Calculated properties

AgBiF4 in Pmn21
functional: PBE0@PBE
theoretical bandgap: 4.84 eV

rock-salt HgS in Fm-3m
functional: vdW-DF3-opt2
theoretical bandgap: 0.00 eV
expt.: HgS (P3121): band gap 2.1 eV (red form)

BaRhIrSn2 in P4/nmm
functional: SCAN
atomic volume: 22.9 Å3/atom

Zr7TaSi8 in Cm
functional: PET-OMAD-S (machine-learned potential)
bulk modulus B: 142 GPa

La2MnPt3As4 in P-4m2, collinear AFM, moments changing sign from one (100) plane to the next
functional: HSE06
theoretical bandgap: 0.00 eV

CdH2F4 in Fddd
functional: PBEsol
bulk modulus B: 71 GPa

alpha-Zn3P2
functional: evGW0@r²SCAN
theoretical minimum vertical band gap: 1.062 eV
expt.: band gap 1.51 eV (300 K)

Cd2GeO4 in I4/mmm
functional: PBEsol
atomic volume: 11.5 Å3/atom
expt.: Cd2GeO4 (Pnma): volume 13.54 Å³/atom (diffraction)

MnPt3O8 in R-3m
functional: LDA (VWN)
total magnetic moment per atom: 0.25 Bohr magnetons per atom

Rh3Co2 in Cmmm
functional: HSE06
theoretical bandgap: 0.00 eV

TaMoCo3Ni3 in Amm2
functional: PBEsol
atomic volume: 11.5 Å3/atom

UPtIn in P-62m
functional: MS0
mean density of states in a window of roughly ±0.2 eV centred on EF: 1.131 states/eV per atom
spin polarization near EF: 58.95 %
largest single-site spin moment (m_max): 2.277 μB

WCoPt6 in Fmmm
functional: PET-OMat-S (machine-learned potential)
frequency of the lowest Γ-point optical mode (negative values denote imaginary frequencies): 61.14 cm-1

ZnSnCl6 in P3
functional: PBEsol
atomic volume: 24.0 Å3/atom

C24H18N6 in P-1, at a pressure of 0.5 GPa
functional: HSE06+D3
atomic volume: 9.5 Å3/atom
expt.: C24H18N6 (P-1) at ambient pressure: volume 10.20 Å³/atom (298 K, diffraction)

Ge8Si7C in R3m
functional: r2SCAN
atomic volume: 20.2 Å3/atom

Zr3Au in P4/mmm
functional: OFR2
mean density of states in a window of roughly ±0.2 eV centred on EF: 0.755 states/eV per atom
mean Fermi speed: 2.929 10⁵ m/s

CoIr in P3m1
functional: HSE06
mean density of states in a window of roughly ±0.2 eV centred on EF: 0.342 states/eV per atom
spin polarization near EF: 22.19 %
largest single-site spin moment (m_max): 2.193 μB

CsBrCl6 in C2/m
functional: WC
remark: doubtful
electron band mass: 0.63 m_e

ScLiO2 in P63/mmc
functional: AM05
electron band mass: 0.57 m_e

Cu2Sn2PBi3 in C2
functional: r2SCAN
ΔEf: 0.12 eV per atom

Ag2MnCl4 in I-4
functional: HSE06
ΔEf: -1.01 eV per atom

FeIr3 in Pm-3m, +0.75% isotropic strain within the (111) plane
functional: PBEsol+DMFT
max. long-lived d moment (PM state): 0.899 μB
maximum instantaneous local moment of a d shell: 2.078 μB
quasiparticle mass enhancement factor m*/mb: 1.452

1T-Li2NiO2, uud state
functional: r²SCAN50
theoretical bandgap: 9.47 eV

YSc2SnC in P4/mmm
functional: LDA
mean density of states in a window of roughly ±0.2 eV centred on EF: 0.502 states/eV per atom

V4PbSiN2 in P2/m
functional: r2SCAN
mean density of states in a window of roughly ±0.2 eV centred on EF: 0.911 states/eV per atom
arithmetic mean of the Voigt and Reuss shear moduli: 35.62 GPa
Hill Young's modulus EH: 98.68 GPa
ν_VRH: 0.385
longitudinal sound speed in the polycrystalline material: 5.003 km s⁻¹
transverse elastic wave velocity in the polycrystal: 2.163 km s⁻¹

Ti5AlC2 in P-6m2
functional: WC
mean density of states in a window of roughly ±0.2 eV centred on EF: 0.470 states/eV per atom

Fe3Co4Si in I4/mmm
functional: optB86b-vdW
mean density of states in a window of roughly ±0.2 eV centred on EF: 0.822 states/eV per atom
spin polarization near EF: -50.94 %
largest single-site spin moment (m_max): 2.649 μB

HfRe2S3Se2Te in Cm, -2.4% biaxial strain in the (001) plane
functional: rev-vdW-DF2
electron band mass: 1.11 m_e

SnPb5S3TeSe2 in Cm
functional: HLE17
theoretical bandgap: 1.20 eV

Fe6In2SnPb3 in Imm2, at a pressure of 6 GPa
functional: r²SCAN+rVV10
remark: not the ground state
mean density of states in a window of roughly ±0.4 eV centred on EF: 0.500 states/eV per atom
spin polarization near EF: -26.22 %
largest single-site spin moment (m_max): 2.510 μB

SrMg2InGe in I4mm
functional: LAK
remark: doubtful: it includes the strain energy of another functional's geometry
ΔEf: -0.38 eV per atom